formula & space group & case & functional & remark & calculated lowest direct bandgap [eV] & experimental value \\
\hline
AgHg2BSe4 & I-4 & - & LC-ωPBE & - & 5.043 & - \\
CaV$_2$O$_6$ & C2/m & -0.5% uniaxial deformation along [001] & DFT-HSE06 & - & 4.524 & - \\
CdZn2S3 & Cmc21 & - & DFT-r2SCAN & - & 2.188 & - \\
CsRbLiInH$_6$ & P3m1 & -0.8% isotropic strain within the (0001) plane & TASK & - & 3.546 & - \\
BaCu$_2$Te$_2$ & I4/mmm & - & revTPSS & doubtful: the gap is so narrow that the bands may be crossed or inverted & 0.054 & - \\
BaWO4 & I41/amd & - & DFT-HSE06 & - & 6.065 & - \\
ZrO$_2$ & C2/m & - & DFT (LDA) & - & 4.445 & ZrO2 (monoclinic, P21/c): smallest direct gap 5.3 eV (electron energy loss spectroscopy) \\
ZnSnSb2 & I-42d & -1% uniaxial strain along [110] & DFT-HSE06 & - & 0.463 & unstrained ZnSnSb2 (I-42d): band gap 0.4 eV \\
In$_2$S$_3$ & Imm2 & +1% uniaxial deformation along [100] & DFT-HSE06 & - & 1.952 & unstrained In2S3 (β, I41/amd): smallest direct gap 2.03 eV (300 K, optical) \\
Ga2AlP3 & I-4m2 & - & M08-HX & - & 4.526 & - \\
ScAlO$_3$ & P2$_1$/m & +3% isotropic strain within the (100) plane & SCAN0 & - & 7.669 & - \\
Cd$_5$ZnSe$_6$ & P3m1 & fixed Cd$_5$ZnS$_6$ cell & GW (G0W0 from r²SCAN) & - & 1.849 & - \\